First-principles data

formula & symmetry & case & method & remark & result & measured \\
\hline
(001)-oriented NaZnF₃ surface & No. 62 & 10.8 Å thin film & HSE06@PBE & - & EA 3.06 eV & - \\
(010)-oriented Sr₂HfO₄ surface & No. 55 & 10.3 Å thin film & PET-OMat-S+D3(BJ) (machine-learned potential) & - & surface energy per unit area 1.42 J/m^2 & - \\
(111)-oriented antifluorite Li₂Se surface & No. 225 & 17.4 Å thin film & PBEsol+SOC & - & EA 1.50 eV & - \\
(112̄0)-oriented MgZnO₂ surface & No. 160 & 9.7 Å thin film & DFT (PBEsol) & - & theoretical E_gap 1.86 eV & Mg0.5Zn0.5O (alloy): band gap = 4.5 eV (film, metastable solid solution) \\
Si2GeSn & Pmm2 & - & DFT (PBEsol) & - & lattice parameter a 4.056 angstrom; unit-cell edge length b 4.081 angstrom; unit cell dimension c 5.785 angstrom & - \\
(101̄1)-oriented Fe₄Co surface & No. 166 & 8.3 Å thin film & PET-OMat-S (machine-learned potential) & - & surface energy per unit area 2.65 J/m^2 & - \\
hcp Ru & P63/mmc & (0001) surface, 4.3 Å film & DFT (PBEsol) & - & DOS near EF (about ±0.2 eV) 1.310 states/eV per atom & - \\
(110)-oriented Pb₅Se₃Te₂ surface & No. 12 & 8.3 Å thin film & rSCAN & - & EA 3.72 eV & - \\
C15 ZrMo₂ & No. 227 & titanium replacing zirconium (Ti_{Zr}), substituted fraction x = 1/8 & DFT (PBE) & - & DOS near EF (about ±0.4 eV) 0.648 states/eV per atom & - \\
InAl₃B₂As₆ & No. 1 & - & DFT (PBE) & - & volume 21.0 A^3/atom & - \\
wurtzite SiGe & No. 186 & boron replacing silicon (B_{Si}), substituted fraction x = 1/18 & DFT-LDA & - & lattice parameter a 3.844 angstrom; unit cell dimension c 6.380 angstrom; mean dopant-site bond length (CN = 4) 2.111 angstrom; relative variation of the volume per atom -2.393 % & - \\
WMoS₃Te & No. 187 & antimony replacing sulfur (Sb_{S}) (site 1 of 3), substituted fraction x = 1/18 & PET-OMat-S (machine-learned potential) & doubtful: it includes the strain energy of another functional's geometry & substitution energy 2.06 eV & - \\
(0001)-oriented C40 VSi₂ surface & No. 181 & 6.4 Å thin film & r2SCAN meta-GGA & doubtful: it includes the strain energy of another functional's geometry & surface energy per unit area 2.10 J/m^2 & - \\
TaSiC₂ & No. 156 & neutral silicon antisite on the carbon site (Si_{C}) (site 5 of 6), simulation box of 36 atoms & DFT (PBEsol) & - & DOS near EF (about ±0.4 eV) 0.310 states/eV per atom & - \\
In2GaNAs2 & I-4m2 & - & DFT (PBE) & - & lattice parameter a 4.005 angstrom; unit cell dimension c 16.92 angstrom; ρ 5.668 g cm⁻³; average distance from each atom to its closest neighbor 2.375 angstrom; mean separation ⟨d⟩ between nitrogen and its 4 closest neighbors 2.286 angstrom & - \\
B2 TiRu & Pm-3m & (110) surface, 6.5 Å film & vdW-DF-cx & doubtful: it includes the strain energy of another functional's geometry & surface energy per unit area 3.04 J/m^2 & - \\
KH3F4 & R-3c & neutral K vacancy, 32-atom cell & PW91 & - & total magnetization of the cell 1 Bohr magnetons; maximum local spin moment 0.097 Bohr magnetons & - \\
(010)-oriented GeSiN₂O surface & No. 8 & 6.0 Å thin film & PET-OMAD-S (machine-learned potential) & - & surface energy per unit area 1.90 J/m^2 & - \\
Y₂Sc₂AlPN₄ & No. 44 & neutral scandium vacancy (V_{Sc}) (6-fold site), simulation box of 30 atoms & BLYP & doubtful & total magnetization of the cell 1 Bohr magnetons; maximum local spin moment 0.301 Bohr magnetons & - \\
AlIn3Se4 & - & sheet & HSE06 hybrid DFT & doubtful & EA 3.46 eV & - \\
Sn₂GeSi & No. 160 & indium replacing tin (In_{Sn}) (next to 1 Si and 3 Sn), substituted fraction x = 1/14 & PET-OMat-S (machine-learned potential) & - & substitution energy 0.16 eV & - \\
(001)-oriented Au surface & No. 229 & 5.0 Å thin film & DFT (PBE) & - & surface energy per unit area 1.02 J/m^2 & Au (Fm-3m): mean surface energy = 1.39 J/m² (polycrystal) \\
(110)-oriented PdAu surface & No. 221 & 13.7 Å thin film & rev-vdW-DF2 & - & DOS near EF (about ±0.2 eV) 0.754 states/eV per atom & - \\
Au₃Ag₃Sn₂ & No. 187 & bismuth replacing tin (Bi_{Sn}) (site 1 of 2), doped with 16.7% bismuth & RPBE & doubtful & DOS near EF (about ±0.4 eV) 0.310 states/eV per atom & - \\
Si₂CGe & No. 160 & - & r2SCAN meta-GGA & - & volume 15.2 A^3/atom & - \\
cubic perovskite CsCdBr₃ & No. 221 & - & r2SCAN meta-GGA & - & volume 34.1 A^3/atom & volume = 30.28 Å³/atom (diffraction) \\
MnSeO₃ & No. 62 & - & r2SCAN meta-GGA & not the ground state & net magnetization 1.00 μB/atom & - \\
(0001)-oriented Mn₃Sn surface & No. 194 & 4.2 Å thin film & DFT (PBEsol) & - & DOS near EF (about ±0.2 eV) 1.385 states/eV per atom & - \\
HfSnSe₄ & No. 10 & - & PBE+D3(BJ) & - & DOS near EF (about ±0.4 eV) 0.225 states/eV per atom; G_Hill 17.85 GPa; E_Hill 45.81 GPa; energy of mixing ΔE_mix (reference states: SnSe₂ and HfSe₂, both in space group P3̄m1) 55.27 meV/atom & - \\
cubic PtBi₂ & - & - & SCAN & doubtful: it includes the strain energy of another functional's geometry & formation energy per atom -0.29 eV atom⁻¹ & - \\
(100)-oriented Si₃CGe₂ surface & No. 119 & 7.2 Å thin film & DFT (PBEsol) & - & surface energy per unit area 1.02 J/m^2 & - \\
ZrTiO4 & I-4m2 & (100) surface, 7.8 Å film & DFT (PBE) & doubtful: it includes the strain energy of another functional's geometry & surface energy per unit area 0.62 J/m^2 & - \\